Calculated properties

KNaSO4 (space group P3m1); r2SCAN+rVV10; volume: 13.5 Å3/atom; vs measured: volume = 13.96 Å³/atom (diffraction)
GeTe (space group Cmcm); r2SCAN+D4; volume: 31.2 Å3/atom; vs measured: GeTe (Fm-3m): volume = 27.27 Å³/atom (diffraction)
SrCd3O4 (space group Cmmm); r2SCAN0; volume: 13.7 Å3/atom
Sr2Zn3Ge (space group Cm); r²SCAN; volume: 23.2 Å3/atom
ordered ZnSn0.5Ge0.5N2 (space group Pmn21); HSE06; volume: 12.3 Å3/atom
Mg3SeS2 (space group P-3m1); r²SCAN; volume: 18.6 Å3/atom
KPtAg (space group Imma); r²SCAN; volume: 21.1 Å3/atom
La3AgO (space group Cmcm); r²SCAN; volume: 25.8 Å3/atom
Ag2PbF8 (space group C2/m); r2SCAN+rVV10; volume: 14.1 Å3/atom
Ca2Sn2Bi (space group Cmmm), treated as non-magnetic; r2SCAN+rVV10; volume: 30.0 Å3/atom
Hg2W3O8 (space group P63mc); r2SCAN+U; volume: 12.9 Å3/atom
SrBi2O6 (space group P-31m); r²SCAN; volume: 16.1 Å3/atom; vs measured: volume = 15.77 Å³/atom (diffraction)
Cu2Zn3(AsO4)4 (space group P1); r2SCAN+U; volume: 12.4 Å3/atom
MnCoAl2 (space group I4/mmm); r²SCAN; volume: 12.5 Å3/atom
BaSnF6 (space group R-3); r2SCAN+rVV10; volume: 14.2 Å3/atom
Ca2AuIn8 (space group P4/mmm); r²SCAN; volume: 25.2 Å3/atom
Chevrel-phase NdMo6S8; r2SCAN+rVV10; volume: 18.3 Å3/atom
Ti4NbIn3 (space group I4/mmm); r2SCAN+rVV10; volume: 18.2 Å3/atom
BaW2O6 (space group Cmcm); r2SCANh; volume: 14.0 Å3/atom
Tl2HfTe3 (space group P21/m); r2SCAN+rVV10; volume: 33.0 Å3/atom
ZnSnSb2 (space group I-42d); r²SCAN; volume: 31.6 Å3/atom
Mg2Co5B4 (space group Fmmm); r²SCAN; volume: 10.2 Å3/atom
Ra5CrN5 (space group C2/m); r2SCAN+rVV10; volume: 26.2 Å3/atom
Ba3Zn2As4 (space group C2/m); r2SCAN+rVV10; volume: 27.6 Å3/atom; vs measured: volume = 28.08 Å³/atom (296 K, diffraction)